At the LDA level, ordered Hf0.5Ti0.5O2 in #7 (remark: doubtful: it includes the strain energy of another functional's geometry) shows a formation energy of -3.71 eV per atom. Experimentally, HfTiO4 (orthorhombic alpha-PbO2 type, disordered, Pbcn) has a formation enthalpy of -2034 kJ/mol (powder, 298 K, oxide-melt solution calorimetry with tabulated oxide enthalpies). At the r²SCAN level, In3AsP2 in #36 (remark: doubtful: it includes the strain energy of another functional's geometry) shows a formation energy of -0.38 eV per atom.